Within LDA, Pb4Ga4GeS12 (P-421c) (under biaxial strain of +1.2% in the (001) plane) is found to have a calculated direct band gap of 2.382 eV. As measured, unstrained Pb4Ga4GeS12 (P-421c) has a band gap of 2.28 eV (optical absorption edge).